- U2Ti3Si4 (P2_1/c, No. 14): r²SCAN formation energy per atom -0.7 eV/atom
- HoCoSi2 (Cmcm, No. 63): r²SCAN atomic volume 16 Å³/atom; vs observed: volume = 15.36 Å³/atom (diffraction)
- CaYB12 (P4/mmm): r²SCAN real permittivity ε′ at 633 nm 4.3, imaginary relative permittivity (2nk) at 633 nm 0.95
- CsK2CrF6 (P21/c): r2SCAN+U VBM offset between the two spin channels 2.23 eV, onset of opposite-spin states above the bottom of the conduction band 0.70 eV
- CsCN3O6 (P2_1/c, No. 14): HSE computed electronic band gap 3.6 eV
- Ta6CrFe5 (Cmmm, No. 65): r²SCAN average volume of tantalum atoms by Bader partitioning 14.8 Å^3, average volume of chromium atoms by Bader partitioning 13.1 Å^3, average volume of iron atoms by Bader partitioning 14.1 Å^3
- YRhZnSi2 (I-4m2, No. 119): r²SCAN ħω_p (intraband, unscreened) 4.27 eV, minimum principal-axis bare plasma energy ħω_p,min 4.00 eV, lowest volume plasmon energy E_p 16.13 eV, solar-weighted absorptance of an optically thick sample 46 %, luminous transmittance T_lum for a 10 nm thin film 29 %, hyperbolic bandwidth 0.00 eV
- Cs3CrBr6 (P2_1/c, No. 14): r2SCAN+U+rVV10 shifted to the HSE06 gap n(589 nm) at 15° from the a axis 1.83, 589 nm refractive index for polarization 19° off the c-axis 1.84, refractive index along the b axis at 589 nm 1.84
- CuB2S4O16 (P-1, No. 2): HSE magnitude of the largest Cu magnetic moment within atomic spheres 0.81 μB
- Mg2RhGe (R3m, No. 160): r²SCAN Rh 4d electron count per atom (filled states) 8.7, occupied Rh 4d band center relative to the Fermi level -2.53 eV, Ge 4s electron count per atom (filled states) 1.6, occupied Ge 4s band center relative to the Fermi level -9.17 eV, Ge 4p electron count per atom (filled states) 3.6, occupied Ge 4p band center relative to the Fermi level -3.31 eV
- Ba11Bi10 (I4/mmm, No. 139): r2SCAN+rVV10 atomic volume 41 Å³/atom
- Pr2US5 (Pnma, No. 62): r²SCAN single-crystal elastic constant C44 44.7 GPa, single-crystal elastic constant C55 38.1 GPa, single-crystal elastic constant C66 42.5 GPa